BaPbZr2O6 (P4/mmm, No. 123), uniaxial [001] strain of -1.6% by DFT-PBEsol => calculated smallest direct gap 3.540 eV
ordered Ge0.625Sn0.375 (Amm2, No. 38), at 5 GPa by GFN1-xTB (tight binding) => volume 25.5 Å³ per atom
KTO (Pm-3m, No. 221), uniaxial [111] strain of -3% by GW (G0W0@PBE) => calculated band gap 3.24 eV [experiment: unstrained KTaO3 (Pm-3m): band gap 3.5 eV (powder, diffuse reflectance)]
LaGaO3 (Pnma), on the lattice of LaInO3 by DFT-PBE => calculated band gap 2.23 eV [experiment: unstrained LaGaO3 (orthorhombic perovskite, Pnma): band gap 4.4 eV]
InGaAlN3 (Cm), +3% biaxial strain in the (001) plane, other dimensions held by DFT-PBEsol => calculated smallest direct gap 0.945 eV
ordered Ga0.75Al0.25P0.125As0.875 (P3m1, No. 156) by MACE-MPA-0 (machine-learned potential) => volume 23.3 Å³ per atom
vanadyl arsenate (P-1, No. 2), +3% (001) biaxial strain, out-of-plane dimension fixed by PBE+D3(BJ) => calculated smallest direct gap 1.240 eV
Ag2Cu3NiSn2 (R3m, No. 160), at 4.5 GPa by DFT-PBE => change in volume -4.037 %
ordered InSb0.25As0.5P0.25 (P-42m, No. 111), -3% (110) biaxial strain, out-of-plane dimension fixed by SevenNet-0 (machine-learned potential) => energy relative to the unstrained cell 17.68 meV/atom, mean in-plane stress, positive in tension -3.338 GPa
Pb6SnSe7 (I4/mmm, No. 139), uniaxial [001] strain of +1% by DFT-r2SCAN => calculated smallest direct gap 0.401 eV
Hf3S3Te2Se (P31m, No. 157), under uniaxial strain of +2% in the [11-20] direction, other dimensions fixed by rev-vdW-DF2 (remark: doubtful) => density of states within about 0.2 eV of the Fermi level 0.059 states/eV per atom
HfSn3O6 (P4/mmm, No. 123) by DFT-PBEsol => lowest optical phonon at the zone centre (negative if imaginary) -172.2 cm⁻¹